DFT results

1. FeMn3B2 in Fmm2, +2% biaxial strain in the (001) plane: PET-OMat-S (machine-learned potential) (remark: without LO-TO splitting) maximum zone-center phonon frequency (no LO-TO splitting) 587 cm-1
2. Mn2V in #139: hybrid DFT (HSE06) (remark: without LO-TO splitting) maximum zone-center phonon frequency (no LO-TO splitting) 388 cm-1
3. Sn2ScMg in #123: AM05 (remark: without LO-TO splitting) maximum zone-center phonon frequency (no LO-TO splitting) 235 cm-1
4. NbV3 in #123: hybrid DFT (HSE06) (remark: without LO-TO splitting) maximum zone-center phonon frequency (no LO-TO splitting) 257 cm-1
5. NiPdZn2 in #123: vdW-DF2 (remark: without LO-TO splitting) maximum zone-center phonon frequency (no LO-TO splitting) 195 cm-1
6. Mg5S3Se2 in Cm, +2.4% biaxial strain in the (001) plane: DFT (PBEsol) (remark: without LO-TO splitting) maximum zone-center phonon frequency (no LO-TO splitting) 345 cm-1
7. Zn3HgSe2Te2 in #156, +1.5% uniaxial strain along [11-20]: N12 (remark: without LO-TO splitting) maximum zone-center phonon frequency (no LO-TO splitting) 218 cm-1
8. GaB3Sb2As2 in #8, -2% uniaxial strain along [010]: DFT (r2SCAN) (remark: doubtful: differences from other cells or methods may come from unequal k-meshes, smearings or other settings; without LO-TO splitting) maximum zone-center phonon frequency (no LO-TO splitting) 620 cm-1
9. Sc3Te2Se in #164, -4.5% uniaxial strain along [0001]: hybrid DFT (HSE06) (remark: without LO-TO splitting) maximum zone-center phonon frequency (no LO-TO splitting) 244 cm-1
10. Mg2Cd2S3Se in #25: r2SCAN+D4 (remark: without LO-TO splitting) maximum zone-center phonon frequency (no LO-TO splitting) 376 cm-1
11. SnCdNa2Te4 in #82, on the lattice of Na2ZnSnTe4: DFT (PBEsol) (remark: without LO-TO splitting) maximum zone-center phonon frequency (no LO-TO splitting) 198 cm-1
12. Ti2PtRuSi2 in Pmn21: MACE-MPA-0 (machine-learned potential) (remark: without LO-TO splitting) maximum zone-center phonon frequency (no LO-TO splitting) 394 cm-1
13. Zn2BeSe3 in #156: DFT (PBEsol) (remark: without LO-TO splitting) maximum zone-center phonon frequency (no LO-TO splitting) 519 cm-1 [lab value: Zn2BeSe3 (alloy, F-43m): highest zone-centre phonon = 466 cm⁻¹ (Raman backscattering)]
14. ZnHg2MgTe4 in #160: DFT (PBEsol) (remark: without LO-TO splitting) maximum zone-center phonon frequency (no LO-TO splitting) 258 cm-1
15. Mg7S2Se3Te2 in R3m, +1% biaxial strain in the (0001) plane: DFT (r2SCAN) (remark: without LO-TO splitting) maximum zone-center phonon frequency (no LO-TO splitting) 386 cm-1
16. In2Al2P3As in R3m, on the lattice of In2Ga2P3As: DFT (r2SCAN) (remark: without LO-TO splitting) maximum zone-center phonon frequency (no LO-TO splitting) 441 cm-1